rutile vanadium dioxide (P4_2/mnm), (001) facet, 7.1 Å thin film
functional: PBE
E_vac − E_F: 4.80 eV
experimental value: VO2 (P21/c): work function 4.81 eV

TiRuNiAl (P4mm), (110) surface, 6.5 Å film
functional: LDA
E_vac − E_F: 4.56 eV

orthorhombic dicalcium germanide, (010) facet, 7.2 Å thin film
functional: PBEsol
E_vac − E_F: 3.31 eV

Ni2P2S3Te3 (Cm), sheet, 2 layers
functional: rev-vdW-DF2
remark: doubtful
E_vac − E_F: 4.86 eV

fcc tin, (110) facet, 8.4 Å thin film
functional: PBEsol
E_vac − E_F: 4.10 eV
experimental value: Sn (phase not stated): work function 4.42 eV (polycrystal, not well substantiated, contact potential difference)

Pd (Fm-3m), (111) surface, 9.1 Å film
functional: PBEsol
E_vac − E_F: 5.43 eV
experimental value: work function 5.55 eV ((111) face)

W2Mo (Fmmm), (001) surface, 6.7 Å film
functional: LDA
E_vac − E_F: 4.88 eV

HfTaS2Se2 (Pm), 2D sheet, number of layers: 2
functional: PBEsol
remark: doubtful
E_vac − E_F: 5.15 eV

HfTi2N3 (P-3m1), (10-10) facet, 7.9 Å thin film
functional: BLYP
E_vac − E_F: 3.36 eV

Ni2Cu5 (C2/m), (001) surface, 14.9 Å film
functional: LDA
E_vac − E_F: 5.01 eV

TiSi (Cmmm), (100) surface, 9.1 Å film
functional: PBEsol
E_vac − E_F: 3.95 eV

FeNiB2, slab model of the (010) surface, film thickness ~7 Å, plane indexed on the ordered lattice, Pd replacing the outermost Fe atoms
functional: r2SCAN
remark: doubtful
E_vac − E_F: 4.90 eV

manganese distannide (I4/mcm), (101) facet, 10.3 Å thin film
functional: PBE
E_vac − E_F: 4.34 eV

La2Sb (I4/mmm), (100) facet, 7.0 Å thin film
functional: PBE
E_vac − E_F: 2.79 eV

nickel oxide (Fm-3m), (001) facet, 10.2 Å thin film
functional: PBEsol
remark: not the ground state
E_vac − E_F: 4.41 eV
experimental value: NiO (Fm-3m): work function 6.3 eV (photoemission spectroscopy)

HfSnS2Se2 (P2/m), 2D sheet, number of layers: 2
functional: HSEsol
remark: doubtful: the run may have ended in a false, metastable or unconverged electronic or spin state
E_vac − E_F: 6.34 eV

Si3C (R3m), (11-20) facet, 9.9 Å thin film
functional: PBEsol
E_vac − E_F: 4.74 eV

NbWO4 (Cmmm), (100) surface, 6.9 Å film
functional: LDA
E_vac − E_F: 5.44 eV

Cu3Sn, slab model of the (0001) surface, approx. thickness 9 Å, Au instead of the outermost Sn
functional: PW91
E_vac − E_F: 4.79 eV

Sn4Ge3 (C2/m), (001) facet, 12.1 Å thin film
functional: SCAN
E_vac − E_F: 4.33 eV

ZrNbC2 (R-3m), (11-20) facet, 8.1 Å thin film
functional: PBE
E_vac − E_F: 3.48 eV

TiHfCN (R3m), (11-20) facet, 9.4 Å thin film
functional: PBE
E_vac − E_F: 3.35 eV

CoPtCu (P3m1), (11-20) facet, 6.6 Å thin film
functional: r2SCAN
E_vac − E_F: 4.69 eV

ordered TiSi0.5Ge0.5 (Pmn2_1), (100) facet, 3.7 Å thin film
functional: PBEsol
E_vac − E_F: 4.34 eV

AuCdSn2, slab model of the (10-10) surface, film thickness ~12 Å, plane indexed on the ordered lattice, Ge replacing the outermost Sn atoms
functional: PBEsol
E_vac − E_F: 4.34 eV

dhcp aluminum, (0001) facet, 16.4 Å thin film
functional: PBEsol
E_vac − E_F: 4.15 eV
experimental value: Al (phase not stated): work function 4.25 eV (average of many determinations)

ZrTa4C5 (C2/m), (100) facet, 18.3 Å thin film
functional: PBE
E_vac − E_F: 4.45 eV
experimental value: Ta0.8Zr0.2C (alloy): work function 4.01 eV (polycrystal, 1800 K, effective work function for A = 120 A/cm2/K2, vacuum hot-pressed, thermionic emission)

gallium phosphide, slab model of the (0001) surface, approx. thickness 13 Å, B instead of the outermost Ga
functional: revPBE
E_vac − E_F: 3.83 eV

HfNi2Si2 (I4/mmm), (100) surface, 5.6 Å film
functional: PBEsol
E_vac − E_F: 4.69 eV

diiron boride (I4/mcm), (101) facet, 8.0 Å thin film
functional: r2SCAN
remark: doubtful
E_vac − E_F: 4.18 eV
experimental value: Fe2B (I4/mcm): work function 3.3 eV

rock-salt zirconium nitride (Fm-3m), (001) facet, 4.6 Å thin film
functional: LDA
E_vac − E_F: 2.95 eV
experimental value: ZrN (Fm-3m): work function 3.9 eV

HfNbCrN3 (P3m1), (11-20) surface, 6.3 Å film
functional: PBE
remark: doubtful
E_vac − E_F: 3.51 eV